First-principles data

We ran PET-OMAD-S (machine-learned potential) on Ti₃Pt₃Ge₂Si (I4̄m2) (+4.5% biaxial strain in (001), no Poisson relaxation) and found that its E_strained − E_unstrained is 68.07 meV per atom and its average in-plane stress (σ_xx + σ_yy)/2 (tensile > 0) is 12.93 GPa.
We ran GGA-PBE on InGaO₃ (R32) and found that its conduction-band effective mass is 0.16 m0.
When SiS₂ (P6₃/mmc) is calculated with PBE+D3(BJ), the V/N is 17.5 Å3/atom. Experimentally, SiS2 (I-42d) has a volume of 21.34 Å³/atom (diffraction).
When CoNiCu (I4mm) is calculated with GGA-PBE, the DOS near E_F (about ±0.2 eV) is 0.948 states/eV per atom, the Fermi velocity averaged over the Fermi surface is 3.040 10⁵ m/s, the spin polarization ratio near the Fermi energy is -63.19 %, the max. atomic spin moment m_s is 1.674 μB, the ħω_p (directional average) is 6.000 eV and the Drude ħω_p (ab-plane component) is 6.116 eV.